Computed values

When CuZnPS4 (I-4) is calculated with hybrid DFT (HSE06), the computed energy band gap is 3.14 eV. When LiMn4AsTe3 (P222_1) (transition: Néel) is calculated with r2SCAN+rVV10 fit to orders, Monte Carlo, the T_N (fit to magnetic configurations) is 368 K. When Rh3Te4 (C2/m) is calculated with DFT (PBE), the cell volume per atom is 22.5 Å³ per atom. When A-site-ordered perovskite BaLaCo2O6 (P4/mmm) (double counting: fixed, kelvin: 600) is calculated with PBEsol+DMFT at 600 K with a fixed double counting, paramagnetic, the Eg (DMFT, paramagnetic) is 0.0 eV, the DMFT mass enhancement 1/Z is 3.4, the Sommerfeld constant per formula unit calculated within DMFT is 151.8 mJ/(mol K²), the DMFT long-time local moment along one axis in the paramagnetic state, maximum over sites is 1.4 μB and the largest single-axis instantaneous local moment from dynamical mean-field theory is 1.93 μB. We ran r2SCAN+rVV10 on LiLuS2 (P-3m1) and found that its net spin moment is 0.00 μ_B/atom. We ran DFT (r2SCAN) on Li2AgLuCl6 (C2/m) and found that its theoretical density is 3.72 g/cm^3, its energy relative to competing phases is 19 meV/atom and its cohesive energy is 3.78 eV atom⁻¹. In experiments on LiAlSi3O8 (phase not stated), the density is 2.41 g/cm³. When LiAlSi3O8 (P-4) is calculated with DFT (r2SCAN), the theoretical density is 2.50 g/cm^3, the energy relative to competing phases is 48 meV/atom and the cohesive energy is 6.21 eV atom⁻¹. We ran DFT (PBE) on BaAsCl (Pnma) and found that its cell volume per atom is 29.2 Å³ per atom. We ran r2SCAN+rVV10 on CsKTa2O6 (P4/mmm) and found that its computed energy band gap is 2.47 eV. When AgBiS2 (room-temperature phase, hexagonal, P-3m1) is measured, the density is 6.94 g/cm³ (298 K, X-ray). When AgBiS2 (P6_3/mmc) is calculated with r2SCAN+D4, the theoretical density is 6.98 g/cm^3 and the energy relative to competing phases is 75 meV/atom. We ran r2SCAN+U on CeAl2PuO6 (I-42m) and found that its largest atomic magnetic moment is 4.53 μB, its saturation magnetic polarisation Js is 0.66 T and its lowest energy among non-FM spin configurations, referenced to FM is 1 meV per magnetic atom. When VClF (I4_1md) is calculated with r2SCAN+U, the current spin polarization along the optimal direction is 0.0 %, the maximum altermagnetic spin splitting is 0.00 eV, the average altermagnetic spin splitting is 0.000 eV and the energy of the lowest non-altermagnetic order relative to the lowest altermagnetic order is -0.2 meV per magnetic atom. We ran r2SCAN+rVV10 with independent particles and G0W0's gap, at long wavelengths on spinel CdIn2Se4 (Fd-3m) (gap: G0W0, wavelength: 589, thickness: 500) and found that its index of refraction n(λ → ∞) at the independent-particle level is 2.76 and its zero-frequency birefringence at the independent-particle level is 0.000. We ran r2SCAN+U on MgNiMnF6 (P4_2nm) and found that its E_form is -3.03 eV atom⁻¹. Experimentally, Rb2CrCl4 (I4/mmm) has a volume of 29.78 Å³/atom (diffraction). When Rb2CrCl4 (Cmce) is calculated with DFT (PBE), the cell volume per atom is 30.2 Å³ per atom. When LuTeF (Cmcm) is calculated with r2SCAN+rVV10, the theoretical density is 7.72 g/cm^3, the energy relative to competing phases is 41 meV/atom and the cohesive energy is 5.46 eV atom⁻¹.